Computed values

Compound, Symmetry, System, Theory, Remark, Result, measured
Ni3Si, Pm-3m, +0.8% uniaxial strain along [111], PET-MAD-S 1.6 (machine-learned potential), -, volume 10.4 Å³ per atom, -
gallium-I, -, -, PET-MAD-S 1.6 (machine-learned potential), -, volume 19.2 Å³ per atom, volume = 19.59 Å³/atom (diffraction)
Cu₂RhPt, I4/mmm, -, LDA, doubtful: it includes the strain energy of another functional's geometry, ΔHf 0.04 eV atom⁻¹, -
zincite (zinc(II) oxide), -, -, PBE0@PBE, -, calculated band-gap energy 3.32 eV, band gap = 3.2 eV (bulk)
rock salt strontium sulphide, -, -, PBEsol, -, elastic stiffness constant C44 26.20 GPa; Poisson's ratio from the Hill-averaged bulk and shear moduli 0.233; longitudinal acoustic velocity (polycrystalline average) 5.160 km/s; aggregate shear-wave velocity VS 3.044 km/s; Debye temperature ΘD from the average sound velocity 336.5 K, -
hexagonal diamond Si, P63/mmc, "+3% biaxial strain in the (0001) plane, other dimensions held", r2SCAN, -, calculated band-gap energy 0.62 eV, "unstrained Si (4-layer polytype, P63/mmc): band gap = 1.2 eV (optical transmission)"
rock salt magnesium selenide, Fm3̄m, -, PBEsol, without LO-TO splitting, ω_max(Γ) 190 cm⁻¹, -
Na₄ClF₃, Pm3̄m, -, r2SCAN, doubtful: it includes the strain energy of another functional's geometry, energy relative to the composition-weighted average of NaCl and NaF in their Fm3̄m forms 140.4 meV per atom, -
In₂GaP₃, I4̄m2, on the lattice of In2AlP3, PBEsol, -, mean NN distance 2.462 Å; average nearest-neighbor distance at the 4-coordinate Ga site 2.398 Å, -
magnesite (magnesium carbonate), -, -, mBJ, -, calculated band-gap energy 7.40 eV, -
AlBP₂, P4̄m2, at 20 GPa, PBEsol, -, cell length a 3.298 Å; unit-cell edge length c 5.059 Å; theoretical density 3.009 g/cm³; mean NN distance 2.016 Å; smallest first-neighbour distance of boron 1.945 Å; longest B–X distance (X = first-shell neighbor) 1.945 Å, -
Ga₃P₂Sb, P3m1, -, PBEsol, -, volume 22.8 Å³ per atom, -
CaGaSiH, P3m1, -, WC, doubtful: the gap is so narrow that the bands may be crossed or inverted, calculated min. direct gap 1.206 eV, -
ZrTaCN, P3m1, -, PET-OMat-S (machine-learned potential), -, G_Hill 137.5 GPa; E_VRH 350.2 GPa; elastic stiffness constant C11 485.9 GPa; elastic stiffness constant C12 154.1 GPa; elastic stiffness constant C13 131.5 GPa; elastic stiffness constant C33 508.1 GPa, -
YScAlN₃, P3m1, -, PBEsol, doubtful: the gap is so narrow that the bands may be inverted, conduction-band effective mass 0.27 m0, -
chalcopyrite CuInSe2, I-42d, -, PBEsol, without LO-TO splitting, ω_max(Γ) 211 cm⁻¹, highest zone-centre phonon = 212 cm⁻¹ (unpolarised far-infrared reflectivity)